Computed values

At the HSE06 level, BaMgHgAs2 in I-4m2 shows a theoretical electronic band gap of 0.51 eV. At the HSE06 level, Bi2OS2 in P4/nmm shows a theoretical electronic band gap of 1.28 eV. Experimentally, it has a band gap of 0.99 eV (tetragonal layered, CeOBiS2 type, powder, diffuse reflectance). At the r2SCAN level, KPt3RhO8 in R-3m shows a volumetric mass density of 6.72 g/cm3, an E_hull (compound itself excluded from the hull) of -41 meV atom⁻¹ and an E_coh of 4.42 eV/atom. At the HSE06 level, Sr2Bi2Sn3I10 in R3m shows a theoretical min. direct gap of 0.42 eV. According to r2SCAN+rVV10, Na2(HSO4)2·H2O in P1 has an E_form of -1.51 eV/atom. At the r2SCAN level, La2YGe6 in Amm2 shows a volumetric mass density of 6.37 g/cm3, an E_hull (compound itself excluded from the hull) of 75 meV atom⁻¹, an E_coh of 4.58 eV/atom and a density of states at the Fermi energy of 0.38 per eV per atom. According to PBEsol+DMFT at 600 K, MnTiI4 in R-3m (double counting: following, kelvin: 600) has a magnetic-ion contribution to the states at the poorer edge of that gap of 90 %. According to r2SCAN+U, NaCdMoF6 in P-31c (remark: the magnetic order is undecided) has a maximum local moment m_max of 1.76 μB, a saturation magnetisation μ_0M_s of 0.28 T and a magnetic energy difference ΔE = E_other − E_FM (lowest-energy other order) of 0.0 meV per magnetic atom. According to PBE, MnCoNiAs in P4/nmm has an E_form of -0.08 eV/atom. At the HSE06 level, Cu2ZnSnS4 in I-4 shows a theoretical electronic band gap of 1.34 eV. At the r2SCAN level, Li2EuO2 in P-3m1 (remark: the magnetic order is undecided) shows a maximum local moment m_max of 6.66 μB, a saturation magnetisation μ_0M_s of 1.41 T, a magnitude of the spin polarisation of the Fermi-level density of states of 100 % and a magnetic energy difference ΔE = E_other − E_FM (lowest-energy other order) of 0.0 meV per magnetic atom. According to PBEsol+DMFT at 600 K with a fixed double counting, paramagnetic, Ba4Ti2O7 in C2/m (double counting: fixed, kelvin: 600) has a DMFT bandgap E_g in the PM phase of 0.0 eV, a largest long-lived local moment of the paramagnet along a single axis from dynamical mean-field theory of 0.2 μB and a largest single-axis instantaneous local moment from dynamical mean-field theory of 1.32 μB. According to r2SCAN, LiIrF6 in R-3 has an E_form of -2.09 eV/atom. According to r2SCAN, Lu2Ti2O5Se2 in I4/mmm has a volume per atom of 15.5 Å³ per atom. At the r2SCAN+U level, MnCrAsO6 in P42nm shows a spin polarisation of the current along its most favourable direction of 0.0 %, a largest altermagnetic splitting between spin-up and spin-down bands of 0.00 eV, an average AM spin splitting of 0.000 eV and an energy gain of the most stable altermagnetic configuration over the lowest non-altermagnetic one of -12.2 meV per magnetic atom. According to r2SCAN+rVV10, NaRuO3 in C2/m has a volume per atom of 13.2 Å³ per atom.